Computed values

## monoclinic TaPO5 (C2/c)
hybrid DFT (HSE06) results
theoretical lowest direct bandgap: 5.195 eV

## CdZnSe2 (R3m), +2% biaxial strain in the (0001) plane
HSE06@PBE results
theoretical lowest direct bandgap: 1.673 eV
experiment: unstrained CdZnSe2 (alloy, F-43m): band gap = 2.1 eV (experimental value quoted from Adachi's 2009 compilation)

## monoclinic Ge4SSeTe2 (Pm)
HSE06@PBE results
theoretical lowest direct bandgap: 1.151 eV

## GePbO2 (P4mm)
DFT (LDA) results
theoretical lowest direct bandgap: 1.819 eV

## monoclinic PtTiS4 (P2/m)
revTPSS results
theoretical lowest direct bandgap: 0.361 eV

## Bi2Te2Se, two-dimensional (2D) nanosheet, +2% in-plane biaxial strain
HSE06@PBE results
theoretical lowest direct bandgap: 1.582 eV

## orthorhombic AlIn2As2Sb (Imm2), +2.4% [001] uniaxial strain
r2SCAN+rVV10 results
theoretical lowest direct bandgap: 0.310 eV

## trigonal ordered MoS0.5Se1.5 (P-3m1), (0001) biaxial strain, ε = +1.5%
rVV10 results
theoretical lowest direct bandgap: 1.150 eV

## trigonal SnHfS2Se2 (P3m1), -3.6% (0001) biaxial strain, out-of-plane dimension fixed
PBE0 results
theoretical lowest direct bandgap: 2.441 eV

## In2GeSiO7 (Cm)
revPBE results
theoretical lowest direct bandgap: 2.674 eV

## monoclinic ordered GeSe0.5Te0.5 (Cm), +1.2% shear, axes [100] and [010]
HSE06@PBE results
remark: doubtful: a label or description may not fit the structure that was computed
theoretical lowest direct bandgap: 0.968 eV

## AgBiO2 (P4mm), at 1.5 GPa
PBE+D3(BJ) results
theoretical lowest direct bandgap: 0.640 eV

## tetragonal HfO2 (P42/nmc), (001) biaxial strain, ε = +1%
DFT-PBEsol results
theoretical lowest direct bandgap: 4.492 eV
experiment: unstrained HfO2 (monoclinic, P21/c): smallest direct gap = 5.61 eV (powder, 300 K, diffuse reflectance)

## hexagonal ZnLiSb (P63mc)
DFT (r2SCAN) results
theoretical lowest direct bandgap: 0.811 eV

## rock-salt MgSe
PBE0 results
theoretical lowest direct bandgap: 4.355 eV
experiment: MgSe (zincblende, F-43m): band gap = 4.0 eV

## trigonal ZrHfS3Se (P3m1)
DFT (r2SCAN) results
theoretical lowest direct bandgap: 1.345 eV

## trigonal Al4TeSeS2 (P3m1), ε = +1.5% along [1-100], all other strain components zero
PBE+D3(BJ) results
theoretical lowest direct bandgap: 0.959 eV

## trigonal ordered Na1.5Li1.5Sb (P3m1), lattice fixed to that of Na3Li3As2
DFT-PBEsol results
theoretical lowest direct bandgap: 1.244 eV

## KInClBr (P4mm), +2% biaxial strain in the (100) plane
DFT-PBEsol results
theoretical lowest direct bandgap: 2.762 eV

## 2H-WTe2 (P63/mmc), ε = +1.5% along [1-100], all other strain components zero
LDA (VWN) results
theoretical lowest direct bandgap: 0.834 eV

## W3MoO12 (I4mm), at 4 GPa
HSE06@PBE results
theoretical lowest direct bandgap: 2.014 eV

## orthorhombic Hf2MgO5 (Cmcm), -0.8% [010] uniaxial strain
LAK results
theoretical lowest direct bandgap: 5.554 eV

## tetragonal GaIn2As3 (I-4m2)
PBE0 results
theoretical lowest direct bandgap: 1.145 eV

## SnSiO4 (C2), +3% biaxial strain in the (100) plane
HSE06@PBE results
theoretical lowest direct bandgap: 3.959 eV